Calculated properties

VTaCN (P3m1) was studied in PBEsol, where its density of states within about 0.2 eV of the Fermi level equals 0.658 states/eV per atom and its mean Fermi velocity equals 2.905 10⁵ m/s. Ba2Mn2Sb2O (No. 194) ((0001)-plane biaxial strain: +1%) was studied in AM05, where its density of states within about 0.4 eV of the Fermi level equals 0.467 states/eV per atom, its spin polarisation near the Fermi level equals -47.91 % and its largest spin moment on one atom equals 4.200 μB. Laves phase CsBi2 (No. 227) (at the lattice parameters of RbBi2) was studied in r2SCAN, where its mean distance to the nearest neighbour equals 3.605 Å and its mean distance from the Cs site to its 16 nearest neighbours equals 4.042 Å. Within PBE0@PBE, Na2SnMoO6 (R-3) is found to have a theoretical smallest direct gap of 5.064 eV. Measurements on Ru (P63/mmc) find a volume of 13.57 Å³/atom (diffraction). Within PBE, ruthenium (No. 225) is found to have a volume of 14 Å³/atom. In experiments on WMoS2Se2 (alloy, P63/mmc), the optical gap is 1.74 eV (nanostructure, UV-Vis absorbance). Within HSE06, WMoS2Se2 (P-6m2) is found to have a theoretical smallest direct gap of 0.922 eV. Within PET-MAD-S 1.6 (machine-learned potential), ordered In0.5Ga0.5N (No. 8) ([001] axis strained uniaxially by -1.5%) is found to have an energy relative to the unstrained cell of 1.841 meV/atom and a uniaxial stress, positive in tension of -3.028 GPa. Within PBE+U, Ba5Mn2BiO10 (No. 139) is found to have a volume of 16 Å³/atom. RuCo3GeSi3 (No. 146) was studied in PBEsol, where its lattice constant a equals 6.351 Å, its lattice constant c equals 7.927 Å, its density equals 7.821 g/cm³, its mean distance to the nearest neighbour equals 2.328 Å, its shortest distance from Si to its first shell of neighbours equals 2.317 Å and its longest distance from Si to its first shell of neighbours equals 2.878 Å. Within SCAN, LiTlSnSb2 (No. 115) is found to have a density of states within about 0.2 eV of the Fermi level of 0.291 states/eV per atom. In the lab, In2O3 (cubic bixbyite, Ia-3) shows a highest zone-centre phonon of 628 cm⁻¹ (powder, 300 K, Raman scattering). indium oxide (No. 164) was studied in PBE (remark: without LO-TO splitting), where its highest zone-center phonon equals 486 cm-1. Within GFN1-xTB (tight binding), ordered W0.5Mo0.5Se1.75Te0.25 (No. 8) (+1.5% biaxial (100) strain at constant perpendicular cell length) (remark: doubtful: it relaxed to a cell whose proportions differ from the given one's by over 8%) is found to have an energy relative to the unstrained cell of 4.426 meV/atom and a mean in-plane stress, positive in tension of 2.386 GPa.